Compound; Space group; Theory; Result; measured
CsPbI3; Cmcm; r2SCAN+rVV10; formation energy from the elements -1.18 eV per atom; CsPbI3 (Pnma): formation enthalpy = -538.9 kJ/mol (solution calorimetry in DMSO)
FeTa2O6; #136; r2SCAN+U; "density ρ 8.15 g/cc; energy relative to the most stable decomposition products -58 meV/atom"; density = 7.9 g/cm³ (tapiolite)
NiSeS; #198; a test of r2SCAN's magnetic order (no splitting calculated); HSE06-calculated average altermagnetic (AM) splitting of opposite-spin bands 0.000 eV; -
Rb2NiF6; #225; r2SCAN+rVV10; volume 15.8 Å3/atom; volume = 16.83 Å³/atom (diffraction)